Computed values

WO3 (Cmcm), +3.6% uniaxial strain along [001], other dimensions held by PBE -> calculated minimum vertical band gap 1.176 eV [experiment: unstrained WO3 (P21/c): smallest direct gap 3.5 eV (direct optical gap, photoelectrochemical)]
Pb2TeS (P-4m2) by HSE06 (remark: doubtful: the step to a band edge, which was taken from another method's bands, may not hold here) -> calculated minimum vertical band gap 1.005 eV
VNbO4 (P-421m), spins alternating (100) planes by PBEsol -> density ρ 5.350 g/cm^3, mean nearest-neighbour distance 1.957 Å
LaBiAl2O6 (R32), -1.5% biaxial strain parallel to (0001) by CHGNet 0.3.0+D3(BJ) (machine-learned potential) -> elastic strain energy 4.446 meV per atom, mean biaxial stress (tension positive) -4.429 GPa
CaCeCuO4 (Aem2) by PBEsol -> mean atomic volume 12.5 Å³ per atom
Cd4SSe2Te (Cm), -2% uniaxial strain along [010] by AM05 -> hole effective mass (harmonic mean over directions) 0.160 mₑ
Pb2Ge2Se3Te3 (Cm), (001) biaxial strain, ε∥ = +3%, ε⊥ = 0 by rVV10 -> density of electronic states g(E) within roughly 0.2 eV on either side of the Fermi level 0.665 states/eV per atom, elastic strain energy 13.78 meV per atom, mean biaxial stress (tension positive) 2.247 GPa
4H-Ge (P63/mmc), +3.38% shear strain between [1-100] and [0001] by GFN1-xTB (tight binding) -> elastic strain energy 2.394 meV per atom, tangential stress 0.938 GPa
Al2SeS (P-6m2) by PBE+D3(BJ) (remark: without LO-TO splitting) -> maximum zone-center phonon frequency (no LO-TO splitting) 484 1/cm
GeSc2Se2Te2 (Pmm2) by PET-OMAD-S (machine-learned potential) -> ΔEf -0.99 eV atom⁻¹
trigonal Te (P3221) by SevenNet-0 (machine-learned potential) (remark: doubtful: it relaxed to a cell whose proportions differ from the given one's by over 8%) -> modulus of rigidity (Hill average) 7.77 GPa, Young's modulus (Voigt–Reuss–Hill average) 22.18 GPa, stiffness matrix element C11 59.05 GPa, stiffness matrix element C12 44.50 GPa, stiffness matrix element C13 46.52 GPa, stiffness matrix element C33 59.07 GPa [experiment: shear modulus 16 GPa (trigonal), Young's modulus 41 GPa, C11 34.4 GPa (trigonal, single crystal, 298 K), C12 8.6 GPa (trigonal, single crystal), C13 24.5 GPa (single crystal), C33 70.8 GPa (trigonal, single crystal, 298 K)]
Sc2GaAlN4 (P4mm) by PBEsol -> density ρ 4.959 g/cm^3, mean nearest-neighbour distance 2.042 Å
YScIn2N4 (Cm), +1% biaxial strain parallel to (100) by LDA -> mean atomic volume 12.6 Å³ per atom
Zr2N2S (P63/mmc), at 1.5 GPa by PBE -> calculated band-gap energy 0.61 eV [experiment: Zr2N2S (P63/mmc): optical gap 2.9 eV (film, nanostructure, 99 nm, ellipsometry)]
BiRuO3 (R3c) by PBE -> stiffness matrix element C33 131.0 GPa, stiffness matrix element C44 75.90 GPa, Hill-averaged Poisson ratio 0.336, vL (polycrystal) 4.672 km/s, transverse acoustic velocity vT in polycrystalline form 2.321 km/s, elastic-constant Debye temperature TD 335.6 K
YTaO4 (Cmmm), under an applied pressure of 7.5 GPa by PBE+SOC -> calculated band-gap energy 2.71 eV [experiment: YTaO4 (phase not stated) at ambient pressure: optical gap 5.0 eV (luminescence excitation spectrum)]
MgZn3O4 (Pm), +0.75% biaxial strain parallel to (010) by PET-OMAD-S (machine-learned potential) -> mean atomic volume 11.9 Å³ per atom
SrSc2TiO6 (R32) by LAK (remark: doubtful) -> hole effective mass (harmonic mean over directions) 1.671 mₑ
rutile NiF2 (P42/mnm) by r2SCAN -> transverse acoustic velocity vT in polycrystalline form 2.967 km/s, elastic-constant Debye temperature TD 446.6 K [experiment: transverse speed of sound 3.088 km/s (rutile, 300 K, isotropic Hill average from single-crystal elastic constants, ultrasonic pulse), Debye temperature 459 K (single crystal, from elastic constants)]
Ge7Si3 (R3m), +3% biaxial strain parallel to (0001) by PET-MAD-S 1.6 (machine-learned potential) -> elastic strain energy 18.39 meV per atom, mean biaxial stress (tension positive) 4.283 GPa
Li2PtF6 (P42/mnm), +3% biaxial strain parallel to (001) by PBEsol -> elastic strain energy 4.414 meV per atom, mean biaxial stress (tension positive) 2.741 GPa
IrAgCdSn (P21) by PET-OMAD-S (machine-learned potential) -> modulus of rigidity (Hill average) 28.26 GPa, Young's modulus (Voigt–Reuss–Hill average) 78.63 GPa
Mg3ZnO4 (Pmmm), uniaxial strain ε = -3% along [100] by WC -> elastic strain energy 8.389 meV per atom, uniaxial stress σ (positive in tension) -9.539 GPa
ScSbSe2Te, atomically thin sheet, in-plane εxx = εyy = +1% by PBE (remark: doubtful) -> ionisation energy 4.69 eV
CdZnTe2 (P3m1) by bond-order (force field) -> mean atomic volume 30.7 Å³ per atom
InGaN2 (R3m) by MS2 -> mean atomic volume 13.4 Å³ per atom
MoSSe (P-6m2) by PBE+D3(BJ) -> mean atomic volume 18.5 Å³ per atom
cubic Laves phase MgZn2, -3% biaxial strain parallel to (001) by r2SCAN -> mean atomic volume 15.5 Å³ per atom [experiment: unstrained MgZn2 (P63/mmc): volume 16.23 Å³/atom (diffraction)]
Hf2CN (R-3m), -1% biaxial strain parallel to (0001) by PBEsol (remark: doubtful) -> elastic strain energy 4.253 meV per atom
rock-salt InN (Fm-3m), +0.8% biaxial strain parallel to (001) by PW91 -> mean atomic volume 13.1 Å³ per atom [experiment: unstrained InN (P63mc): volume 15.39 Å³/atom (diffraction)]
CrTiZrN3 (Imm2), -0.5% biaxial strain parallel to (001) by PBE -> mean atomic volume 10.2 Å³ per atom
HfN (P63/mmc) by PBEsol -> density ρ 14.00 g/cm^3, mean nearest-neighbour distance 2.253 Å, lattice constant a 3.127 Å, lattice parameter c 5.393 Å, shortest Hf nearest-neighbor distance 2.253 Å [experiment: HfN (Fm-3m): density 14 g/cm³ (theoretical density)]